According to PET-OMat-S (machine-learned potential), Ba2Ca2ZnCu in Amm2 has a volume per atom of 37.4 Å³/atom.

Experimentally, Ni3B (Pnma) has a volume of 9.48 Å³/atom (293 K, diffraction). According to r2SCAN, Ni3B in I-42m has a volume per atom of 9.1 Å³/atom.

At the PBEsol level, MgCdZn2O4 in R3m shows a volume per atom of 12.9 Å³/atom.

At the MACE-MPA-0+D3(BJ) (machine-learned potential) level, SnH3Br in Cmc21 (remark: doubtful: it relaxed to a cell whose proportions differ from the given one's by over 8%) shows a volume per atom of 19.3 Å³/atom.